At the HSE06 level, rhombohedral In₄AgNi₂ [R3̄m, No. 166] shows a volume per atom of 20 Å3/atom.
According to MACE-MPA-0 (machine-learned potential), Y5Rh2O12 [C2/m] (at 4 GPa) has a volume per atom of 13 Å3/atom.
At the r2SCAN+D3(BJ) level, trigonal Re₃S₄Se₂ [P3m1, No. 156] shows a volume per atom of 19 Å3/atom.
At the PET-OMat-S+D3(BJ) (machine-learned potential) level, In2Ga5P7 [R3m] shows a volume per atom of 22 Å3/atom.
According to HSE06, triclinic C₄H₁₂I₄N₂ [P1̄, No. 2] has a volume per atom of 16 Å3/atom. When it is measured, the volume is 14.74 Å³/atom (295 K, diffraction).
At the HSE06+D3 level, tetragonal CClN [I4mm, No. 107] (under an applied pressure of 3 GPa) shows a volume per atom of 19 Å3/atom. When CClN (Pmmn) at ambient pressure is measured, the volume is 21.63 Å³/atom (diffraction).
At the PBEsol level, rhombohedral TaK₃SeTe₃ [R3m, No. 160] (uniaxially strained by -0.5% along [0001]) shows a volume per atom of 36 Å3/atom.
At the r2SCAN level, tetragonal Co₂NiGe₂ [P4/mbm, No. 127] (under an applied pressure of 20 GPa) shows a volume per atom of 11 Å3/atom.